crystal  space group  case  method  remark  result  observed
LiZn  -  (111) film, about 14 Å thick, with Cu for the outermost Li  PBE  doubtful  density of states within about 0.2 eV of the Fermi level 0.328 states/eV per atom  -
WTaO4  P-421m  N substituting for O (next to 2 Ta and 1 W), 1 in 16  r²SCAN+rVV10  -  substitution energy 2.96 eV  -
TiCoGa₅  P4/mmm, #123  Zr_Ti center, site fraction 1/4  SevenNet-l3i5 (machine-learned potential)  -  substitution energy -0.58 eV  -
Mg₂Ti₃SnO₁₀  Cm, #8  -  r2SCAN  doubtful  mean electron mass 2.76 electron masses  -
24H-CdI₂  -  atomically thin sheet, N = 2 layers  PBE+D3(BJ)  -  ionization potential 6.25 eV  -
θ-Al₂O₃  C2/m, #12  F_O center (site 2 of 3), 5.56% F substitution  PW91  -  calculated widest gap near the Fermi level 3.072 eV; calculated gap between filled and empty levels 0.512 eV  undoped Al2O3 (θ, C2/m): band gap 7.4 eV
w-BN  P63mc  (11-20) surface, 7.6 Å film  LDA  -  ionization potential 6.94 eV  -
MgCuO₂  Amm2, #38  -  MACE-MPA-0 (machine-learned potential)  -  highest zone-centre vibration of the computed cell 495.9 cm⁻¹  -
HfTiZr₂O₈  I4̄2m, #121  substitutional vanadium on the Hf site, site fraction 1/5  r2SCAN  -  net spin moment of the cell 1 μB; largest spin moment on one atom 0.927 μB  -
CoCu  P2/m  (001) surface, 12.1 Å film  MACE-MPA-0 (machine-learned potential)  -  surface energy 1.60 J/m²  -
rock salt LiCl  -  -  r2SCAN  -  energy of formation -2.08 eV per atom  formation enthalpy -408.5 kJ/mol (compiled standard enthalpy)
rhombohedral graphite (C)  R3̄m, #166  neutral V_C center, 32-atom supercell  SCC-DFTB+LJ (tight binding)  doubtful: the moment doesn't fit the electron count, so bands are partly filled on this k-mesh  net spin moment of the cell 1.779 μB; largest spin moment on one atom 0.419 μB  -
LiAlS₂  R3m, #160  (112̄0)-oriented surface, 3.8 Å thick  PBE+D3(BJ)  -  ionization potential 6.66 eV  -
Li₂AuAlAs₂  R3m, #160  -  r2SCAN  -  density of states within about 0.4 eV of the Fermi level 0.095 states/eV per atom  -
Sc3In2GaN6  P3m1  -  r2SCAN  doubtful: it includes the strain energy of another functional's geometry  energy of mixing from ScInN2 and ScGaN2 in the P3m1 structure 14.94 meV/atom  -
In3Ga2As3Sb2  R3m  (11-20) surface, 4.4 Å film  PBE  -  ionization potential 5.04 eV  -
GaAlSb2  R3m  (11-20) surface, 4.4 Å film  RPBE  -  ionization potential 4.91 eV  -
InAs  P3m1  neutral Li interstitial, 36-atom cell, from the pure elements  PBEsol+D3  doubtful: it includes the strain energy of another functional's geometry  defect formation energy -0.52 eV  -
Ta₆Mo  C2/m, #12  (001)-oriented surface, 14.5 Å thick  PBEsol  -  mean distance to the nearest neighbour 2.747 Å; distance between the film's outermost nuclei 13.11 Å; shortest distance between two atoms 2.679 Å  -
rock-salt NaF  Fm-3m  -  PBEsol  -  mean electronic relative permittivity 1.883; long-wavelength refractive index (mean over directions) 1.372; birefringence (extraordinary less ordinary index) 0.000  electronic permittivity 1.74 (rocksalt, long-wavelength electronic), refractive index 1.32
Cd₆SeTe₅  Cm, #8  -  PBEsol  -  hole mass (harmonic mean over directions) 0.147 m_e  -
skutterudite RhSb₃  -  (110)-oriented surface, 9.8 Å thick  PET-OMat-S+D3(BJ) (machine-learned potential)  -  surface energy 1.28 J/m²  -
SnSiGe₂  R3m, #160  -  PW91  -  density of states within about 0.4 eV of the Fermi level 0.056 states/eV per atom  -
InGaP₂  R3̄m, #166  neutral V_P center, 28-atom supercell  PBEsol  -  density of states within about 0.4 eV of the Fermi level 0.343 states/eV per atom  -
ScCoTe  P4̄3m, #215  -  WC  doubtful: the average over energy may be far from the value at the Fermi level itself, and can even change the other way  density of states within about 0.4 eV of the Fermi level 0.603 states/eV per atom  -
Sc₄Se₃Te₃  P2/m, #10  atomically thin sheet, 1L  LDA  -  electron affinity 5.15 eV  -
AlBN2  R3m  -  r2SCAN  -  volume 8.2 Å³ per atom  -
GeSi2N4  Imma  neutral H interstitial, 28-atom cell  PBEsol  -  largest shift of a host atom 0.229 Å  -
Al₂InGaO₆  R3, #146  -  HSE06@PBE  -  calculated band gap 4.48 eV  -
Sr₄HfZrO₈  P2/m, #10  -  PBE  -  mean electron mass 0.62 electron masses  -
TiPdSi₂  Pmn2₁, #31  (100)-oriented surface, 9.8 Å thick  PBE  -  calculated band gap 0.00 eV  -
Mg₃ICl₅  P31m, #157  -  PET-OMAD-S+D3(BJ) (machine-learned potential)  -  volume 23.3 Å³ per atom  -